{"formula": "rhombohedral MoPd3Se8", "sg": "#148", "xc": "DFT-r2SCAN", "volume [Å³ per atom]": 19.9}
{"formula": "orthorhombic HfTiPd2W2", "sg": "#44", "case": "+2.25% uniaxial strain along [010]", "xc": "DFT-r2SCAN", "volume [Å³ per atom]": 17.2}
{"formula": "orthorhombic Sc2InN3", "sg": "#71", "case": "at 5 GPa", "xc": "DFT (LDA)", "volume [Å³ per atom]": 11.2}
{"formula": "MoSi2-type Ti2Pd", "sg": "I4/mmm", "xc": "DFT (LDA)", "volume [Å³ per atom]": 15.1, "measured": "volume = 16.00 Å³/atom (diffraction)"}